Calculations on ordered AlP₀.₅As₀.₅ (P3m1, #156) with GFN1-xTB (tight binding) yield a cell volume per atom of 21 A^3/atom.
With AM05, we obtain for CaPbP (P-6m2) a cell volume per atom of 26 A^3/atom.
With DFT-PBE, we obtain for NiZnAl₂ (P2₁/m, #11) ((010) in-plane biaxial strain of +2%) a cell volume per atom of 15 A^3/atom.
With DFT-PBE, we obtain for Ti3Pt (Pm-3n) a cell volume per atom of 16 A^3/atom. In the lab, it shows a volume of 15.91 Å³/atom (diffraction).